[r²SCAN] SnCdPb₂Te₄ (R3m, rhombohedral), +2% [0001] uniaxial strain, lateral dimensions fixed (remark: without LO-TO splitting): highest-frequency Γ mode without LO–TO splitting = 129 cm⁻¹
[DD-RSH-CAM] CdIn2Se4 (I-42m): calculated electronic band gap = 2.0 eV [experiment: CdIn2Se4 (phase not stated): band gap = 1.55 eV (298 K)]
[r2SCAN+D3(BJ)] CdPbSeTe (P3m1), at 1.5 GPa (remark: without LO-TO splitting): highest-frequency Γ mode without LO–TO splitting = 181 cm⁻¹
[HISS] zinc aluminum selenide (I-42m, tetragonal): atomic volume = 24 Å3/atom [experiment: ZnAl2Se4 (I-4): volume = 23.58 Å³/atom (diffraction)]
[PBEsol] Mg₂S₃O (P2₁, monoclinic): atomic volume = 16 Å3/atom
[vdW-DF-cx] Ga₄InAs₅ (I-4m2, tetragonal): E_f = -0.3 eV per atom
[r²SCAN] LaLiO₂ (R-3m, rhombohedral): lowest optical phonon frequency at Γ (imaginary shown as negative) = 166.1 cm⁻¹, ε_∞ (isotropic average) = 3.322, polarization-averaged long-wavelength refractive index = 1.823, refractive index difference n_e − n_o = -0.258
[r²SCAN] Ag5Sn (P-62m), -2% biaxial strain in the (0001) plane: electronic density of states near the Fermi level (within about 0.2 eV) = 0.295 states/eV per atom, mean in-plane stress (negative in compression) = -4.143 GPa
[r²SCAN] Cu2GeTe3 (Imm2), -2.25% uniaxial strain along [001], other dimensions held: electronic density of states near the Fermi level (within about 0.2 eV) = 0.153 states/eV per atom, elastic strain energy = 3.250 meV per atom, σ_uniaxial (tensile > 0) = -1.733 GPa
[PBEsol] RbAgCl2 (P4/nmm): low-frequency dielectric constant = 13
[HSE06] Al₃Ga₂BiAs₆ (P3m1, trigonal), same cell size and shape as InGa₂Al₃As₆: calculated smallest direct gap = 1.065 eV
[MACE-MPA-0 (machine-learned potential)] Ni₂ReTi₃ (P4/mmm, tetragonal): atomic volume = 14 Å3/atom
[PET-MAD-S 1.6+D3(BJ) (machine-learned potential)] BiPS (P1) (remark: doubtful: the cells may differ in a second way, such as a distortion that only some of them made, so their differences needn't come from the stated change): atomic volume = 26 Å3/atom
[HISS] L10 manganese aluminum, +1% [100] uniaxial strain, lateral dimensions fixed (remark: doubtful): lowest optical phonon frequency at Γ (imaginary shown as negative) = 217.8 cm⁻¹
[BLYP+D3] HgO (P3221), +4.5% biaxial strain in the (11-20) plane, other dimensions held: lowest optical phonon frequency at Γ (imaginary shown as negative) = 43.84 cm⁻¹
[HSE06] AlMoMnW (F-43m, cubic), same cell size and shape as WMnFeAl: lowest optical phonon frequency at Γ (imaginary shown as negative) = 245.6 cm⁻¹
[HSE06] HfVS2Te2 (P-6m2): calculated electronic band gap = 0.0 eV
[SevenNet-0 (machine-learned potential)] TiMoZnAl (Pmmm): K_0 = 144 GPa
[HSE06] Nb₃Ta₄ (P6/mmm, hexagonal), biaxial ε_∥ = -3.6%, (0001) plane: lowest optical phonon frequency at Γ (imaginary shown as negative) = 98.38 cm⁻¹
[PET-OMAD-S (machine-learned potential)] Sc₄C₂SSe (P-6m2, hexagonal): isotropic shear modulus μ (Hill approximation) = 88.68 GPa, Young's modulus E in the Hill approximation = 213.2 GPa, elastic stiffness constant C11 = 228.2 GPa, elastic stiffness constant C12 = 57.86 GPa, elastic stiffness constant C13 = 65.02 GPa, elastic stiffness constant C33 = 241.7 GPa
[r²SCAN] ScCaSe₂ (P4/mmm, tetragonal): electronic density of states near the Fermi level (within about 0.2 eV) = 0.419 states/eV per atom, avg. Fermi velocity v_F = 5.544 10⁵ m/s, isotropic shear modulus μ (Hill approximation) = 45.11 GPa, Young's modulus E in the Hill approximation = 110.5 GPa, elastic stiffness constant C11 = 121.8 GPa, elastic stiffness constant C12 = 61.07 GPa
[r²SCAN] Mo₃NbW (R3m, rhombohedral): density = 11.66 g/cc, mean NN distance = 2.735 Å, a-axis lattice constant = 4.497 Å, lattice constant c = 13.77 Å, average nearest-neighbor distance at the 14-coordinate W site = 2.936 Å
[r2SCAN+D3(BJ)] SiGeBi2Se6 (P31m): density = 5.943 g/cc, mean NN distance = 2.447 Å, a-axis lattice constant = 6.826 Å, lattice constant c = 6.872 Å, mean Si–neighbor distance (4 nearest neighbors) = 2.290 Å, mean Ge–neighbor distance (4 nearest neighbors) = 2.369 Å
[PET-OMat-S (machine-learned potential)] RbNa₂PS₄ (I-42m, tetragonal): E_f = -0.9 eV per atom